LaSiP3 [Pna2_1] by hybrid DFT (HSE06) -> computed least direct gap 1.13 eV
SnS2 [Fd-3m] by hybrid DFT (HSE06) -> computed least direct gap 2.27 eV, computed band gap with spin-orbit coupling 2.15 eV, density 4.29 g/cm³, energy above competing phases 10 meV/atom [experiment: SnS2 (CdI2 type, P-3m1): smallest direct gap 2.88 eV (single crystal, forbidden direct transitions, optical absorption); SnS2 (P-3m1): band gap 2.1 eV (n-type); SnS2 (hexagonal, P-3m1): density 4.51 g/cm³]
SnGa2Te4 [P4/n] by r2SCAN+rVV10 -> computed least direct gap 0.84 eV
TaLaO4 [Pbca] by hybrid DFT (HSE06) -> computed least direct gap 4.76 eV
BaSr6PbBe4Ti7O26 [P1] by hybrid DFT (HSE06) -> computed least direct gap 3.45 eV, computed band gap with spin-orbit coupling 3.24 eV
monoclinic SiAs [C2/m] by hybrid DFT (HSE06) -> computed least direct gap 1.64 eV [experiment: band gap 1.45 eV (powder, diffuse reflectance)]
AlB3O6 [Pnma] by hybrid DFT (HSE06) -> computed least direct gap 7.53 eV
TeSe [P3_121] by r2SCANh -> computed least direct gap 1.69 eV, density 5.14 g/cm³, energy above competing phases -2 meV/atom [experiment: Se0.5Te0.5 (alloy, P3121): optical gap 0.75 eV (approximate, nominal composition, optical absorption)]
ordered Cs0.5Rb0.5GaO2 [Pbca] by hybrid DFT (HSE06) -> computed least direct gap 4.97 eV
α-TeO2 [P41212] by HSE06+D3 -> computed least direct gap 4.31 eV, computed band gap with spin-orbit coupling 4.15 eV, density 6.17 g/cm³, energy above competing phases -65 meV/atom [experiment: smallest direct gap 3.79 eV (alpha-TeO2 (paratellurite), powder, diffuse reflectance spectroscopy), optical gap 3.5 eV, density 6 g/cm³ (α (paratellurite), single crystal)]
In3Cu3Se2S4 [P-4m2] by hybrid DFT (HSE06) -> computed least direct gap 0.95 eV
cubic pyrochlore Y2Ge2O7 by hybrid DFT (HSE06) -> computed least direct gap 5.40 eV, computed band gap with spin-orbit coupling 5.28 eV, density 5.97 g/cm³, energy above competing phases 11 meV/atom
ordered HgAs1.5P0.5 [Pc] by hybrid DFT (HSE06) -> computed least direct gap 1.07 eV
Hf2InNa2N4F [R-3m] by hybrid DFT (HSE06) -> computed least direct gap 3.94 eV, density 7.83 g/cm³, energy above competing phases 77 meV/atom
Na7BiMg2HgTeO12 [C2] by hybrid DFT (HSE06) -> computed least direct gap 2.84 eV
ZnLi4P2 [I2_12_12_1] by r2SCAN+rVV10 -> computed least direct gap 1.84 eV
Ca2Ti3O8 [R-3m] by PBE0 -> computed least direct gap 5.11 eV, density 3.65 g/cm³, energy above competing phases 45 meV/atom
Al7O23P5 [P1] by hybrid DFT (HSE06) -> computed least direct gap 7.18 eV
BiNb3SbTe5 [Fmm2] by hybrid DFT (HSE06) -> computed least direct gap 1.21 eV
LiTlPbO4 [Imma] by hybrid DFT (HSE06) -> computed least direct gap 1.97 eV
ordered Mg0.75Zn0.25Po [P-43m] by hybrid DFT (HSE06) -> computed least direct gap 1.46 eV
AlNi3LiO8 [R-3m] by r2SCAN+U -> computed least direct gap 1.94 eV
CsGaSb3As [Pnma] by hybrid DFT (HSE06) -> computed least direct gap 1.11 eV
GaBa2NaSe4 [Pnma] by hybrid DFT (HSE06) -> computed least direct gap 3.09 eV